DFT results

Cs2PdSb2 in P4/mmm by r²SCAN → volume 43.5 Å³/atom
V₂Ni₆O₁₁ in #148 by r2SCAN+U → volume 11.8 Å³/atom
Al₂NiZr₆ in #189 by r²SCAN → volume 20.3 Å³/atom
Rb₂GeBr₅Cl in #107 by HSE06+D3 → volume 29.9 Å³/atom
Co₂Rb₃O₅ in #36 by r2SCAN+U → volume 18.6 Å³/atom
CsBF4 in I41/amd by r2SCAN0 → volume 16.9 Å³/atom [experiment: CsBF4 (Pnma): volume = 18.12 Å³/atom (diffraction)]
MgSr₂Ge₂ in #127, non-spin-polarized by r²SCAN → volume 27.6 Å³/atom
MnNbH₇ in #15 by r²SCAN → volume 9.1 Å³/atom